Calculated properties

MnCoB2 in P21/m was studied in LDA, where its net spin moment equals 0.43 Bohr magnetons per atom. Experiment gives Co0.5Mn0.5B (alloy, Pnma) a saturation moment per atom of 0.4245 μB (VSM). Within LDA, Ga2NP in P3m1 (remark: doubtful: it includes the strain energy of another functional's geometry) is found to have a formation enthalpy of -0.29 eV/atom. TiNbWN3 in Pm was studied in MACE-MPA-0 (machine-learned potential), where its average volume per atom equals 10.1 Å3/atom. Na2CO3 in C2/m (+0.75% biaxial strain in the (001) plane) was studied in r²SCAN (remark: doubtful), where its hole effective mass mh* harmonically averaged over directions equals 3.172 m₀. Pd5NiSi3 in Amm2 was studied in PBEsol, where its D(E) averaged from about 0.2 eV below to about 0.2 eV above EF equals 0.224 states/eV per atom. Within PBE0@PBE, CdBiO2Cl in Cmcm is found to have a computed direct gap Eg,dir of 3.902 eV. Li6S2HCl in C2 was studied in PBE+D4 (remark: doubtful: it includes the strain energy of another functional's geometry), where its formation enthalpy equals -1.18 eV/atom. molybdenum mononitride (MoN) in P63/mmc (+1.6% biaxial strain in the (0001) plane) was studied in PET-OMat-S (machine-learned potential), where its average volume per atom equals 10.3 Å3/atom. In the lab, unstrained MoN (P63mc) shows a volume of 10.01 Å³/atom (diffraction). ordered In0.4Ga0.4Al0.2As in Cm (+1.5% uniaxial strain along [001]) was studied in PBEsol (remark: doubtful: the gap is so narrow that the bands may be crossed or inverted), where its computed direct gap Eg,dir equals 0.115 eV. Within PET-OMAD-S (machine-learned potential), ZrNb2CN2 in P3m1 is found to have a G_VRH of 130.8 GPa, a modulus of elasticity (Hill average) of 337.2 GPa, a C11 of 433.1 GPa, a C12 of 152.3 GPa, a C13 of 209.9 GPa and a C33 of 381.1 GPa. NaSn3 in Pm-3m was studied in PBEsol, where its K0 equals 44 GPa. Within PBE, ordered Ga0.25Al0.75Sb in R3m (+1.5% biaxial strain in the (0001) plane) is found to have a lattice parameter along the a axis of 4.471 Å, a lattice constant c of 42.81 Å, a mass per unit volume of 4.286 g/cm^3, a mean nearest-neighbor separation of 2.700 Å, a minimum first-shell distance around Ga of 2.696 Å and a maximum distance from Ga to its first-shell neighbors of 2.724 Å.